First-principles data

compound, symmetry, functional, result, observed
C5H4N2O4Zn, "P2_1/c, #14", r²SCAN+rVV10, V/N 9.8 Å³/atom, "volume = 10.23 Å³/atom (298 K, diffraction)"
Pa3KRb2S8, "R3m, #160", r²SCAN+rVV10, DOS(E_F) (with SOC) 0.29 per eV per atom, -